Simulation summary

Crystal	Symmetry	System	Theory	Remark	Calculated band gap [eV]	expt.
magnesium cadmium zinc oxide (MgCd2ZnO4)	Pm	-	PBE0-1/3	-	3.52	-
Cd3Sn3Se5Te	P3m1	-	HSE06	-	0.97	-
Li4CuNBrCl	Imm2	+1% biaxial strain in the (010) plane	GW (G₀W₀@r2SCAN)	-	2.22	-
Cd2Zn3SSe4	R3m	-1.5% biaxial strain in the (11-20) plane	PBEsol	-	0.77	-
CaGaAlSe2S2	P21	+0.8% biaxial strain in the (010) plane	HSE06	-	2.36	-
copper zinc lead selenide (Cu2ZnPbSe4)	I-4	at 4 GPa	HISS	doubtful	0.62	-
chromium boride (CrB4)	Pnnm	-	LDA	-	0.00	-
Ta2NbGeSi5	C2	-	HSE06	-	0.00	-
Cu2Ga2STe3	C2	+1% biaxial strain in the (001) plane	HSE06	-	1.37	-
calcium indium oxide (Ca3In2O6)	I4/mmm	at 6 GPa	MN12-SX	doubtful: the run may have ended in a false, metastable or unconverged electronic or spin state	1.73	-
ferroelectric orthorhombic HfO2	-	at 10 GPa	HSE06	-	6.20	HfO2 (phase not stated) at ambient pressure: band gap = 5.6 eV
AuGaSe2O8	C2/m	-	HSE12s	-	3.30	-
MgB2C2	I4/mcm	-	r2SCAN	-	1.24	-
chromium palladium platinum nitride (Cr6PdPtN2)	Fm-3m	+6.75% shear strain between [001] and [110]	HSE12s	-	0.00	-
ZnSiN2	R3m	-0.5% biaxial strain in the (10-10) plane	HSE06+D3(BJ)	-	2.10	-
Mg2Sc2Ag3	R-3m	-	HSE06	-	0.00	-
Ga3AlN3P	R3m	-	HISS	-	1.44	-
Ga3BP4	P-4m2	-	HSE06	-	1.35	-
CaZn2Ga2	Fmmm	-	HSE06	-	0.00	-
palmierite-type Ba3V2O8	-	at 4 GPa	HSE06	-	5.45	Ba3V2O8 (R-3m) at ambient pressure: band gap = 3.8 eV (powder, diffuse reflectance)
mercury selenide (HgSe)	Pnma	-	r2SCAN+D3(BJ)	-	0.42	HgSe (F-43m): band gap = 0.0 eV (zero-gap material)
rubidium thallium chloride (Rb3TlCl4)	I4/mmm	-3% biaxial strain in the (100) plane	PBEsol	-	3.52	-
hafnium tantalum niobium nitride (Hf2Ta3NbN6)	P-6m2	-	OFR2	-	0.00	-
Y-Co-Al compound YCoAl5	P4/mmm	+1% uniaxial strain along [100]	HSE06	-	0.00	-
ordered Si0.5Sn0.5	C2/c	-	HSE06	-	0.72	-
Y2Ag2Se3S	Cm	at 8 GPa	PBEsol	-	1.20	-
In2Al3P4Sb	R3m	-1% biaxial strain in the (11-20) plane	HSE06	-	1.16	-
Ag2ZnSiSe4	Pc	-	PBEsol+U	-	0.95	-
chalcopyrite ZnGeAs2	-	+3.6% biaxial strain in the (110) plane	LDA	-	0.00	unstrained ZnGeAs2 (chalcopyrite, I-42d): band gap = 1.15 eV (at Γ)
cadmium tin oxide (CdSnO3)	P21/m	-2.25% uniaxial strain along [010], other dimensions held	HSE06	-	2.49	unstrained CdSnO3 (perovskite): band gap = 3.0 eV
ordered Ga0.2Al0.8N	Immm	at 9 GPa	GW (G₀W₀@r2SCAN)	-	5.23	-
tungsten vanadium carbide (WV2C3)	Cm	-	HSE12	-	0.00	-